Simulation summary

When tetragonal zirconium oxysulfide (P$\bar{4}$m2) is calculated with BLYP, the mean electron effective mass is 1.14 electron masses.
When trigonal CdHgZnSe$_3$ (P3m1) is calculated with r2SCAN meta-GGA, the hole mass (harmonic mean over directions) is 0.152 m_e.
We ran DFT-LDA on NiAs-type SnCu (+0.5% [0001] uniaxial strain) (remark: without LO-TO splitting) and found that its highest zone-center phonon frequency is 241 cm⁻¹.
When orthorhombic Fe$_2$Co$_3$Ni$_3$ (Pmmm) (+4.5% (001) biaxial strain) is calculated with DFT (PBE), the net magnetic moment is 1.48 μB per atom.
In the lab, unstrained ZnS (zincblende, F-43m) shows a band gap of 3.85 eV (19 K, measured value quoted from literature). We ran GW (G₀W₀@LDA) on zinc-blende ZnS (+1% (111) biaxial strain) and found that its calculated smallest direct gap is 3.033 eV.
We ran DFT (PBE) on rhombohedral ordered Mg$_{0.2}$Zn$_{0.8}$O (R3m) (+4.5% (0001) biaxial strain, out-of-plane dimension fixed) and found that its mean electron effective mass is 0.15 electron masses.
As measured, Ca (Fm-3m) has a C44 of 16 GPa, a Poisson's ratio of 0.31 (polycrystal, 295 K), a longitudinal speed of sound of 4180 m/s (α (Cu type, fcc)), a transverse speed of sound of 2.49 km/s and a Debye temperature of 220 K (calorimetric). We ran DFT (PBE) on fcc Ca (Fm-3m) and found that its elastic constant C44 is 14.55 GPa, its Poisson's ratio (Hill average) is 0.293, its longitudinal speed of sound in a polycrystal is 4.264 km/s, its transverse speed of sound in a polycrystal is 2.308 km/s and its elastic Debye temperature is 220.4 K.
We ran PET-OMat-S (machine-learned potential) on monoclinic Ga$_2$Al$_3$N$_2$As$_3$ (Cm) and found that its bulk modulus is 86 GPa.
When monoclinic Pt$_3$NiSi$_4$ (Pm) is calculated with DFT (PBEsol), the density of states within about 0.2 eV of the Fermi level is 0.265 states/eV per atom.
Measurements on BaCd2P2 (P-3m1) at ambient pressure find a band gap of 1.46 eV (powder, photoluminescence). We ran DFT (PBEsol) on trigonal BaCd$_2$P$_2$ (P$\bar{3}$m1) (at p = 6 GPa) (remark: doubtful) and found that its calculated smallest direct gap is 1.116 eV.
We ran r2SCAN meta-GGA on cubic Mo$_3$Ir (Pm$\bar{3}$n) (-1.5% (110) biaxial strain) and found that its density of states within about 0.2 eV of the Fermi level is 1.121 states/eV per atom, its energy relative to the unstrained cell is 10.19 meV/atom and its mean in-plane stress, positive in tension is -6.897 GPa.
When rhombohedral Al$_4$Ga$_3$As$_7$ (R3m) is calculated with DFT-LDA, the mean electron effective mass is 0.05 electron masses.
When spinel Mg$_2$VO$_4$ is calculated with DFT-LDA, the formation energy is -2.91 eV per atom.
We ran PET-OMat-S+D3(BJ) (machine-learned potential) on rhombohedral HfSSe (R3m) (+2.4% [1$\bar{1}$00] uniaxial strain) and found that its energy relative to the unstrained cell is 4.082 meV/atom and its uniaxial stress, positive in tension is 2.501 GPa.
When tetragonal Ta$_4$Ag (I4/mmm) is calculated with SevenNet-l3i5 (machine-learned potential) (remark: doubtful: it relaxed to a cell whose proportions differ from the given one's by over 8%), the volume is 18.3 Å³ per atom.
When Sn2S3Se (P3m1) (at 4 GPa) is calculated with optB88-vdW, the calculated smallest direct gap is 0.862 eV.
We ran PBE+D3 on monoclinic CdZn$_2$O$_3$ (Cm) (+3% [100] uniaxial strain) and found that its volume is 13.7 Å³ per atom.
We ran DFT (PBE) on tetragonal Ca$_2$In$_2$O$_5$ (I4/mmm) (remark: doubtful: it includes the strain energy of another functional's geometry) and found that its energy relative to the Ima2 structure is 440.5 meV/atom.
When Fe (Im-3m) is measured, the volume is 11.78 Å³/atom (298 K, diffraction). We ran DFT (PBE) on tetragonal iron (I4/mmm) and found that its volume is 10.9 Å³ per atom.
Experiment gives BeO (P63mc) a volume of 6.90 Å³/atom (diffraction). When wurtzite BeO (P63mc) is calculated with DFT (PBE), the volume is 7.0 Å³ per atom.
Experiment gives unstrained Si2N2O (Cmc21) a volume of 11.81 Å³/atom (diffraction). When Si2N2O (Cmc21) (+1% biaxial strain in the (100) plane) is calculated with r2SCAN meta-GGA, the volume is 12.1 Å³ per atom.
Measurements on Ta (Im-3m) find a shear modulus of 68.9 GPa, a Young's modulus of 186 GPa (body-centered cubic, 298 K), a C11 of 261 GPa (bcc) and a C12 of 157 GPa (bcc). When body-centered cubic tantalum is calculated with DFT (PBEsol), the density of states within about 0.2 eV of the Fermi level is 1.306 states/eV per atom, the mean Fermi velocity is 6.127 10⁵ m/s, the shear modulus (Hill average) is 70.35 GPa, the Young's modulus (Hill average) is 189.8 GPa, the elastic constant C11 is 291.1 GPa and the elastic constant C12 is 168.4 GPa.
When trigonal TiSn$_3$S$_5$Se$_3$ (P3m1) (uniaxial strain ∥ [1$\bar{1}$00]: +2.4%, transverse dimensions constant) is calculated with PBE+D3(BJ) (remark: doubtful: the cells may differ in a second way, such as a distortion that only some of them made, so their differences needn't come from the stated change), the mean distance to the nearest neighbour is 2.575 Å.
We ran DFT-LDA on rhombohedral ordered In$_{0.25}$Ga$_{0.5}$Al$_{0.25}$Sb (R3m) (remark: doubtful) and found that its elastic constant C44 is 26.39 GPa, its Poisson's ratio (Hill average) is 0.266, its Vickers hardness (empirical estimate) is 4.317 GPa, its longitudinal speed of sound in a polycrystal is 4.066 km/s, its transverse speed of sound in a polycrystal is 2.296 km/s and its elastic Debye temperature is 246.3 K.